We ran HSE06 on ZrTiO4 (space group P2/c) and found that its computed band gap is 4.4 eV. As measured, ZrTiO4 (alloy, Pbcn) has a band gap of 3.65 eV (diffuse reflectance at room temperature).
When RbPbBr3 (space group Pnma) is calculated with r2SCAN, the calculated density is 4.90 g/cm³, the energy relative to the most stable decomposition products is -5 meV atom⁻¹ and the cohesive energy per atom is 2.98 eV per atom.
We ran r2SCAN on CaCu$_3$Pt$_2$ (space group P6/mmm) and found that its modulus of rigidity (G) is 57 GPa and its elastic modulus (E) is 149 GPa.
We ran PBE on Lu7Pd2Te2 (space group Imm2) and found that its V/N is 26 Å^3/atom. As measured, it has a volume of 25.34 Å³/atom (diffraction).
When F$_5$Fe$_2$NaO (space group Imm2) is calculated with PBE+U, the maximum local magnetic moment is 3.74 Bohr magnetons, the volume magnetization μ$_{0M}$ is 0.00 T and the energy of the lowest non-ferromagnetic order relative to the ferromagnetic state is -256 meV per magnetic atom.
When AlCFO$_3$ (space group P$\bar{6}$2c) is calculated with HSE06, the computed smallest direct gap is 8.55 eV, the calculated density is 2.34 g/cm³ and the energy relative to the most stable decomposition products is -4 meV atom⁻¹.
We ran PBE on As$_2$Mn$_6$Rb$_5$Sb$_4$ (space group I4/mmm) and found that its calculated density is 4.11 g/cm³, its energy relative to the most stable decomposition products is 100 meV atom⁻¹, its cohesive energy per atom is 2.80 eV per atom and its total DOS at the Fermi energy is 0.34 per eV per atom.
When Fe$_5$Li$_3$S$_8$ (space group P1) is calculated with r2SCAN, the V/N is 20 Å^3/atom.